ScBiS3 (R3c, no. 161), (0001)-plane biaxial strain: +1% by DFT-HSE06 (remark: doubtful) -> mean electron effective mass 0.60 m_e
B4Al3NAs6 (R3m) by DFT-HSE06 -> theoretical band gap 0.00 eV
CuCNTe (P63mc, no. 186) by DFT-HSE06 -> theoretical band gap 2.42 eV
Mn2CSb (P63/mmc, no. 194) by rev-vdW-DF2 -> volume 13.1 Å³/atom
CrRh6Pt (P4/mmm, no. 123) by MS-PBEl -> density of states within about 0.2 eV of the Fermi level 1.077 states/eV per atom, spin polarisation near the Fermi level 13.09 %, largest spin moment on one atom 2.342 μB
InGaAl2Sb4 (P222, no. 16), sheared by +3.38% between the [010] and [100] axes by DFT-r2SCAN -> mean distance to the nearest neighbour 2.830 Å, shortest distance from Al to its first shell of neighbours 2.771 Å, longest distance from Al to its first shell of neighbours 3.186 Å
hexagonal tantalum disilicide, (0001)-plane biaxial strain: -0.75% by DFT-PBEsol -> theoretical band gap 0.00 eV; vs experiment: unstrained TaSi2 (P6422): band gap = 0 eV (a metal, no gap)
Sc3Pb7 (Cmmm) by DFT-r2SCAN -> formation energy -0.28 eV/atom